Simulation summary

formula, space group, system, theory, remark, result, measured
C14H4Br6N4, No. 2, -, r2SCAN+D3(BJ), -, bulk modulus K 13 GPa, -
HgInPTe, R3m, -, DFT (PBEsol), -, elastic modulus C33 98.96 GPa; elastic modulus C44 16.08 GPa; ν (Hill average) 0.331; polycrystalline longitudinal elastic wave velocity v_l 3.432 km/s; aggregate shear-wave velocity V_S 1.724 km/s; Debye temperature from elastic constants 186.2 K, -
Ni5CuGa4, No. 123, -0.8% biaxial strain in the (001) plane, SOGGA, -, volume 11.5 Å³ per atom, -
MoIr2Co, No. 40, +3% uniaxial strain along [100], r2SCAN meta-GGA, -, computed band gap 0.00 eV, -
ZnNiO2, R3m, spins up-up-down-down, r2SCAN meta-GGA, -, total magnetic moment per atom 0.00 μB per atom, -
Al4SiO8, No. 12, -, r2SCAN meta-GGA, -, length of lattice vector a 11.77 angstrom; b-axis lattice constant 2.855 angstrom; c-axis lattice parameter 9.033 angstrom; density 3.551 g/cc; ⟨d_NN⟩ 1.762 angstrom; lattice angle β of the conventional cell 125.5 deg, "Al4SiO8 (mullite): density 3.05 g/cm³ (white fused mullite, 75.6% Al2O3)"
C14H14N4O4, No. 2, at 2 GPa, DFT-LDA, doubtful, harmonic mean of the directional hole effective masses 7.361 mₑ, -
Zr2Ti3Si4, No. 14, -, r2SCAN meta-GGA, -, length of lattice vector a 6.830 angstrom; b-axis lattice constant 6.819 angstrom; c-axis lattice parameter 6.637 angstrom; density 4.981 g/cc; ⟨d_NN⟩ 2.541 angstrom; lattice angle β of the conventional cell 109.0 deg, -
La2FeIr4Sn3, No. 115, -, r2SCAN meta-GGA, -, aggregate shear-wave velocity V_S 1.754 km/s; Debye temperature from elastic constants 213.4 K, -
KCoF3, No. 123, -, DFT-LDA, -, "near-Fermi-level density of states (DOS, window half-width ≈ 0.4 eV) 0.711 states/eV per atom; maximum site-projected spin moment 2.559 μ_B", "ordered moment 3.33 μB (powder, for Co, neutron diffraction)"
La8Pt2Se2TeS3, No. 12, -0.75% biaxial strain in the (100) plane, PET-OMAD-S (machine-learned potential), -, E_strain 1.622 meV atom⁻¹; mean biaxial stress (tension positive) -1.253 GPa, -
LiNbPt2, No. 123, +2% biaxial strain in the (001) plane, LAK, -, volume 15.3 Å³ per atom, -
ZrS2, No. 166, -, HSEsol, -, computed smallest direct gap 2.397 eV, -
K3MgZn2P3O12, No. 5, -, PBEsol0, -, computed smallest direct gap 6.883 eV, -
Ag2CO3, P21/m, -1% uniaxial strain along [001], r2SCAN meta-GGA, -, E_strain 0.189 meV atom⁻¹; stress along the uniaxial loading direction (positive for tension) -0.363 GPa, -
YAuOSe, No. 67, -, evGW0@PBEsol, -, computed band gap 0.81 eV, -